DFT results

Gd5Cd2Sb6 (space group Pbam) / PBE+U / atomic volume: 29.2 Å³/atom
ordered InP0.375As0.625 (space group Amm2), ordered, space group Amm2, 42% unlike pairs / GFN1-xTB (tight binding) / atomic volume: 27.5 Å³/atom
ordered KCl0.5Br0.5 (space group P4mm) / PET-MAD-S 1.6 (machine-learned potential) / atomic volume: 29.2 Å³/atom
GeSi7 (space group Pmm2) / GFN1-xTB (tight binding) / atomic volume: 22.3 Å³/atom
TiNbO4 (space group P-421m) / GGA-PBE / atomic volume: 11.4 Å³/atom
ScAlO3 (scandium aluminate) (space group R32) / GGA-PBEsol / atomic volume: 10.1 Å³/atom; vs measured: ScAlO3 (Pnma): volume 9.30 Å³/atom (293 K, diffraction)
NbTiSe3Te (space group P3m1) / rev-vdW-DF2 / atomic volume: 22.6 Å³/atom
Lu3Pt2NiBi3 (space group Imm2) / GGA-PBEsol / atomic volume: 22.8 Å³/atom
TaMn2Al (space group Fm-3m) / GGA-PBEsol / atomic volume: 13.0 Å³/atom
MoN (molybdenum mononitride) (space group P63/mmc) / GGA-PBEsol / atomic volume: 9.9 Å³/atom; vs measured: MoN (P63mc): volume 10.01 Å³/atom (diffraction)
Cu2ScAlO4 (space group P-3m1) / revPBE / atomic volume: 11.9 Å³/atom
Nb3W2Mo2 (space group Fmm2), (001) plane strained biaxially by +0.75% / r²SCAN / atomic volume: 16.8 Å³/atom
ordered Bi2S1.5Te1.5 (space group R3m), (001) plane strained biaxially by +4.5% / PET-MAD-S 1.6+D3(BJ) (machine-learned potential) / atomic volume: 30.9 Å³/atom
ordered Ba0.5Sr0.25Ca0.25TiO3 (space group I4/mmm), (110) plane strained biaxially by -1% / rigid-ion Morse (force field) / atomic volume: 12.2 Å³/atom
CsCl-type RuSi (space group Pm-3m) / GGA-PBE / atomic volume: 12.7 Å³/atom
Si2GeSb4 (space group P21/m) / GGA-PBE / atomic volume: 33.1 Å³/atom